DFT-r2SCAN predicts that CaAl2Si2 (P6_3/mmc) has a calcium electric field gradient (V_zz) of -1.05 ×10²¹ V/m², an asymmetry parameter of the electric field gradient at Ca of 0.00, a Ca quadrupolar coupling magnitude of 1.04 MHz, a highest-frequency Ca NQR line of 0.223 MHz, an aluminum electric field gradient (V_zz) of 0.20 ×10²¹ V/m² and an asymmetry parameter of the electric field gradient at Al of 0.00.

r²SCAN+rVV10 gives Ca6Se5S (C2/m) a m_e* of 0.40 m0.

DFT-r2SCAN gives KAgO2 (Pmmm) an E_form of -0.78 eV per atom.

DFT-r2SCAN gives K4Cd2PbSn (Amm2) an effective electron mass in the a direction of 0.26 m0, an electron effective mass along the b axis of 0.68 m0 and an electron effective mass m_e* along the c direction of 1.9 m0.

DFT-r2SCAN predicts that LiCa2MnH6 (Fm-3m) has an electron DOS mass m_de of 5.5 m0, a conduction-band effective DOS at 300 K of 3.2e+20 per cm³, a ΔE to next CB of 0.71 eV, a hole effective mass of 8.3 m0, a hole DOS mass m_dh of 28 m0 and an effective valence band density of states (300 K) of 3.7e+21 per cm³.

DFT-r2SCAN predicts that Sc4C2Sb (Cmcm) has a Sb 5p-band center vs. E_F (occupied states) of -3.18 eV.

r²SCAN+rVV10 gives WO2F2 (tungsten difluoride dioxide) (Pmc2_1) a Bader volume averaged over W sites of 8.9 Å^3, a Bader volume averaged over O sites of 15.3 Å^3 and a Bader volume averaged over F sites of 16.1 Å^3.

DFT-r2SCAN predicts that NbO2 (niobium dioxide) (I4_1/a) has a number of electrons in occupied 4d states per Nb atom of 2.8, a centroid of the occupied Nb 4d PDOS (E_VBM = 0) of -4.50 eV, a number of electrons in occupied 2p states per O atom of 4.9 and a centroid of the occupied O 2p PDOS (E_VBM = 0) of -5.04 eV.

r²SCAN+rVV10 gives K4Ac3PuS8 (R-3m) an in-plane (ab) electron effective mass of 8.4 m0.

DFT-r2SCAN gives Ti3AuO (Pm-3m) an elastic modulus c11 of 285 GPa, an elastic modulus c12 of 126 GPa and an elastic modulus c44 of 84.7 GPa.

DFT-r2SCAN predicts that Ba2LaTeO6 (I4/m) has an absorption cross section per unit volume of a small sphere in water from 400 to 700 nm of 1.1 μm²/μm³ and an absorption cross section per unit volume of a small sphere in water from 700 to 1350 nm of 0.83 μm²/μm³.

DFT-r2SCAN gives Cs2TlPb2F7 (C2/m) a distance to the convex hull of 60 meV atom⁻¹, a cohesive energy of 3.78 eV per atom, a crystal density of 6.15 g/cm3 and a formation enthalpy with spin-orbit coupling of -2.436 eV per atom.

DFT-r2SCAN gives CaScMg6 (P-6m2) a V/N of 24.6 Å³ per atom.

r²SCAN+rVV10 shifted to the HSE06 gap gives KAgHgBr6 (P1) a refractive index at 589 nm in a direction 50° from the a axis of 1.89, a n (λ = 589 nm, E at 34° to b) of 2.13 and a refractive index at 589 nm in a direction 45° from the a axis of 3.18.

r²SCAN + SOC gives ordered Cs1.5Na0.5MoO4 (P-3m1) a SOC-induced valence-band spin splitting of 0.00 meV, a k-linear spin-splitting coefficient of the valence band of 0.00 eV Å, a conduction-band spin splitting Δ_c of 0.00 meV and a spin-splitting strength α in the conduction band of 0.00 eV Å.

r²SCAN+U gives PbMnOsO6 (P-31c) a largest local spin moment inside an integration sphere of 2.59 μ_B.

DFT-r2SCAN gives Y4PtSeS2 (P2/m) an elastic modulus c46 of 18.2 GPa.

r²SCAN+rVV10 predicts that AgSnTeSe4 (Imma) has a Bader volume averaged over Ag sites of 23.2 Å^3, a Bader volume averaged over Sn sites of 19.0 Å^3, a Bader volume averaged over Te sites of 23.7 Å^3 and a Bader volume averaged over Se sites of 30.5 Å^3.

r²SCAN + SOC gives PaAsS4 (C2) a SOC-induced valence-band spin splitting of 1 meV and a conduction-band spin splitting Δ_c of 11 meV.

DFT-r2SCAN gives Y2V2Co15 (R-3m) a V/N of 12.8 Å³ per atom.

r²SCAN+U gives Cu2(OH)3Cl (copper oxychloride) (C2/m) a V/N of 10.5 Å³ per atom. Measurements on Cu2(OH)3Cl (P21/c) find a volume of 10.45 Å³/atom (diffraction).

DFT-r2SCAN predicts that TaNbRuRh (I-4m2) has an absorption cross section per unit volume of a small sphere in water from 400 to 700 nm of 8.4 μm²/μm³ and an absorption cross section per unit volume of a small sphere in water from 700 to 1350 nm of 5.8 μm²/μm³.

DFT-r2SCAN gives CaSc4In5 (P4/mmm) a modulus of rigidity of 24.2 GPa, a tensile modulus of 64.3 GPa, a Poisson's ratio of 0.33, a crystal density of 5.63 g/cm3, a K of 61.6 GPa and a universal anisotropy index A^U of 8.5.

DFT-r2SCAN predicts that BaInSn6 (Amm2) has a Fermi-level DOS including spin-orbit effects of 0.43 per eV per atom.